First-principles data

- bare Cu(111) surface, RuO4 adsorbed on a full inhibitor layer of 1,3-dimethylimidazol-2-ylidene (bound by IMe → C5H7N2* + ½ H2; 3.4 per nm²), supercell area of 1.48 nm²: transition-state theory on optB88-vdW//r2SCAN+rVV10 (remark: not checked against measurements; the inhibitors move aside, over an unknown barrier; with estimated vibrations) Arrhenius desorption activation energy of the intact molecule at 250 °C 2.61 eV, common logarithm of k$_{des}$ in s⁻¹ for the molecularly adsorbed species leaving intact at 150 °C -14.1, common logarithm of k$_{des}$ in s⁻¹ for the molecularly adsorbed species leaving intact at 250 °C -8.1, common logarithm of k$_{des}$ in s⁻¹ for the molecularly adsorbed species leaving intact at 350 °C -4.1
- LuPtAl (Pnma, orthorhombic), after r2SCAN structural relaxation, unit cell with b < a < c: r2SCAN (ρ₀λ)_a, constant mean free path 16.3 ×10⁻¹⁶ Ω m², (ρ₀λ)_b, constant mean free path 15.9 ×10⁻¹⁶ Ω m², resistivity–mean free path product for transport along c, constant-λ approximation 25.2 ×10⁻¹⁶ Ω m², resistivity times electron mean free path (same λ for all states, from the directional mean of the conductivity) 18.3 ×10⁻¹⁶ Ω m²
- β-Si$_{3}$N$_{4}$(0001) with 6.0 NH$_{2}$ and 6.0 NH per nm², after adsorbing 4.0 HCl per nm², cell area 1.50 nm²: r2SCAN+rVV10 ΔE$_{vac}$ vs. the unmodified surface (referenced to the potential deep in the slab) 1.94 eV
- AlCl₃ on Cl-terminated Si(111), all top-layer Si dangling bonds capped by Cl, molecular adsorption, coverage 0.87 nm⁻²: ωB97M-V//r2SCAN+rVV10 (remark: not checked against measurements; counts from the monomer, though the vapour can be largely dimers) energy of adsorption, negative when adsorption is favorable -0.41 eV
- gas-phase dissociation Rh(thd)(CO)2 → Rh(thd)(CO) + CO, thd: 2,2,6,6-tetramethyl-3,5-heptanedionato: B2GP-PLYP-D3(BJ)//ωB97X-D3(BJ) (remark: not checked against measurements) BDE(0 K) 2.44 eV
- h-HfRuP: r2SCAN (remark: the lattice has imaginary phonons at 295 K in one or more functionals) a 6.3974 angstrom, lattice parameter c 3.7801 angstrom [experiment: a = 6.414, c = 3.753 Å (powder X-ray diffraction)]
- molybdenite (MoS$_{2}$) (P6$_{3}$/mmc, hexagonal), vacancy–N complex (V$_\text{S}$–N$_\text{S}$), 2H polytype, at the measured lattice, charge +1, atom: S with 3 Mo at 2.37 to 2.42 Å, 3.3 Å from the defect: r2SCAN ΔSCF (remark: such values missed their lab check, which had only other elements; less sure, as charge may have moved towards the hole) S 2p BE shift vs. pristine crystal 0.47 eV, final-state relaxation contribution to the S 2p BE shift from the perfect-lattice value -0.04 eV
- w-AlN:B with B at 4.17% of cation sites, (0001) film, -3% biaxial strain, Al$_{46}$B$_{2}$N$_{48}$ SQS cell, homogeneous polarization switching via the h-BN-like structure: r2SCAN P$_{sp}$ (half the switching charge along c) 151.3 μC/cm²
- Ce-doped Pca21 ZrO$_{2}$, 6.25% of cation sites, with (010)-layered dopants occupying adjacent cation planes in sequence, Zr$_{30}$Ce$_{2}$O$_{64}$ supercell, cell shape and volume relaxed to zero stress: PBEsol (remark: not checked against measurements) one third of the trace of the optical dielectric tensor 5.68
- germanium (100) surface, 2×1 dimer reconstruction, with one hydrogen atom on each dimer atom, reaction SnCl4 → SnCl3* + Cl*, supercell area 1.28 nm², p$_{gas}$ = 10 Pa: transition-state theory on r2SCAN+rVV10 (remark: this method missed its lab check on sticking probabilities; a lower path may exist; with estimated vibrations) log10 of the site-normalised net rate (s⁻¹) at 150 °C, parallel reactions not considered -13.2, log10 of the site-normalised net rate (s⁻¹) at 250 °C, parallel reactions not considered -10.6, log10 of the site-normalised net rate (s⁻¹) at 350 °C, parallel reactions not considered -8.9, log10 of the site-normalised net rate (s⁻¹) at 450 °C, parallel reactions not considered -8.0
- atomic oxygen adsorbed as a layer on Si-terminated tetragonal WSi$_{2}$(112), A = 1.24 nm²: rev-vdW-DF2 (remark: lies above a mixture of thinner and denser layers in rev-vdW-DF2) work function Φ at 2.4 nm⁻² 4.71 eV, Bader net charge per adsorbed species (mean) at 2.4/nm² -1.60 e, work function Φ at 4.8 nm⁻² 5.00 eV, Bader net charge per adsorbed species (mean) at 4.8/nm² -1.62 e
- breaking of the Si-N bond by F⁻(aq) in silicon nitride modeled as the cluster Si(NH$_{2}$)(OH)$_{2}$-N(SiH$_{3}$)$_{2}$, with 3 extra explicit water molecules and 1 M etchant, via an associative route: PBE0-D3(BJ)/SMD//B3LYP-D4 (remark: this method missed its lab check) ΔG(separated reactants → reactant complex) at 25 °C 12.2 kJ/mol, Gibbs free energy of the first transition state (Si-F bond formation) relative to the separated reactants at 25 °C 46.9 kJ/mol, ΔG(INT) vs. separated reactants (adduct, 25 °C) 34.7 kJ/mol, G(TS2) − G(separated reactants) for the Si–N bond-breaking step at 25 °C 78.4 kJ/mol, ΔG of the product complex vs. separated reactants (25 °C) -6.9 kJ/mol